Calculated properties

SnHgNAs [R3m] by PBEsol → formation energy per atom 0.44 eV per atom
NiSrBaSbO6 [F-43m] by r2SCAN (remark: doubtful) → density of states N(E) averaged over approximately E_F ± 0.2 eV 0.153 states/eV per atom
TaY3O7 [C222_1] by AM05 (remark: doubtful: it includes the strain energy of another functional's geometry) → formation energy per atom -3.50 eV per atom
Sc4YN5 [C2/m] by MACE-MPA-0 (machine-learned potential) → softest optical mode frequency at q = 0 (negative if unstable) 166.9 cm^-1
InPr3N [Pm-3m], +1.6% equibiaxial strain in (001) by PBEsol → ρ_calc 7.832 g cm⁻³, nearest-neighbor distance averaged over all atoms 2.638 Å, smallest first-neighbour distance of praseodymium 2.407 Å, longest Pr bond length in the first coordination shell 2.464 Å, strain along the (001) plane normal -0.757 %
ordered In0.5Ga0.5N [R3m], at p = 1 GPa by PET-OMat-S (machine-learned potential) → cell volume per atom 13.8 Å^3/atom
ordered CdSe0.5Te0.5 [R3m] by PET-OMAD-S (machine-learned potential) → cell volume per atom 31.1 Å^3/atom
Na3Ag3O2I2 [P-4m2], +2% biaxial strain in the (001) plane, other dimensions held by PBEsol → strain energy E_s 3.882 meV atom⁻¹, ⟨σ_∥⟩ (tension positive) 1.650 GPa
K2PdC2 [P-3m1], +2.4% uniaxial strain along [0001] by HSE06 → calculated minimum direct energy gap 2.446 eV [measured: unstrained K2PdC2 (P-3m1): smallest direct gap = 2.55 eV (powder, diffuse reflectance)]
lanthanum yttrium oxide [P3m1], -1.5% equibiaxial strain in (10-10) by r2SCAN → softest optical mode frequency at q = 0 (negative if unstable) 121.4 cm^-1
LuSi2TaO8 [I-4m2] by PBEsol (remark: without LO-TO splitting) → highest-frequency Γ mode without LO–TO splitting 1048 cm^-1
hcp titanium by PBEsol (remark: doubtful) → average band velocity magnitude at E_F 2.604 10⁵ m/s
Mg3ZnTe4 [Cmmm], +3% uniaxial strain along [001] by HSE06@PBE → calculated minimum direct energy gap 0.719 eV
Be3Na2S4 [P-6m2], +2.4% biaxial strain in (0001), no Poisson relaxation by PBEsol → strain energy E_s 10.41 meV atom⁻¹, ⟨σ_∥⟩ (tension positive) 3.476 GPa
Ni2Na2K4O5 [P4_2/mnm] by PBE+U → cell volume per atom 18.1 Å^3/atom
vanadium diselenide, two-dimensional structure by MS2 → CBM depth below vacuum 5.27 eV
WHfN2 [P3m1] by PW91 (remark: doubtful: it includes the strain energy of another functional's geometry) → formation energy per atom -0.62 eV per atom
WCoP [Pnma], uniaxial [010] strain of +3% by PBEsol → longest Co bond length in the first coordination shell 2.352 Å, average strain perpendicular to the loading direction -0.878 %
Ga4PAs3 [P-43m] by PET-OMat-S (machine-learned potential) (remark: without LO-TO splitting) → highest-frequency Γ mode without LO–TO splitting 320 cm^-1
ordered Hf0.25Zr0.75O2 [Pmmm], at p = 9 GPa by optB88-vdW → cell volume per atom 10.8 Å^3/atom
Ti5Nb2N7 [C2/m], C2/m order with 33% unlike pairs by GFN1-xTB (tight binding) → energy measured from that of the C2/m ordering with an unlike-pair fraction of 48% 20.26 meV atom⁻¹
Ga2InN3 [P3m1] by HSE06@PBE → calculated minimum direct energy gap 1.547 eV
In2Ga8As5Sb5 [Cm], -2% biaxial strain in the (001) plane by PBEsol (remark: doubtful) → strain energy E_s 7.353 meV atom⁻¹
GeSi2N4 [Pm], -2.25% equibiaxial strain in (010) by PBE → unit-cell edge length a 7.610 Å, b-axis lattice constant 3.015 Å, c-axis length 7.639 Å, ρ_calc 4.030 g cm⁻³, nearest-neighbor distance averaged over all atoms 1.737 Å, smallest first-neighbour distance of germanium 1.808 Å
silver [R-3m] by SCC-DFTB (tight binding) → cell volume per atom 19.3 Å^3/atom [measured: Ag (Fm-3m): volume = 16.87 Å³/atom (diffraction)]
ordered NaCl0.8I0.2 [P4/mmm] by PET-OMAD-S (machine-learned potential) → formation energy per atom -1.56 eV per atom
2H-SiC [P63mc], -1% uniaxial strain along [11-20] by GFN1-xTB (tight binding) → softest optical mode frequency at q = 0 (negative if unstable) 233.1 cm^-1
MgFeO3 [R-3], -2% uniaxial strain along [0001] by PBEsol → cell volume per atom 9.3 Å^3/atom
Cd2Hg2S3Se [P3m1], in the unit cell of Hg2Zn2S3Se by PBE → calculated energy band gap 0.00 eV
silica [Fd-3m], at p = 1.5 GPa by WC → cell volume per atom 17.2 Å^3/atom [measured: SiO2 (Fd-3m) at ambient pressure: volume = 15.04 Å³/atom (diffraction)]
anatase-type zirconia by PBE (remark: without LO-TO splitting) → highest-frequency Γ mode without LO–TO splitting 597 cm^-1 [measured: ZrO2 (monoclinic, P21/c): highest zone-centre phonon = 757 cm⁻¹ (highest Raman-active mode, Raman spectroscopy)]
CsCl-type InRh [Pm-3m] by PBEsol → cell volume per atom 16.2 Å^3/atom [measured: volume = 16.32 Å³/atom (diffraction)]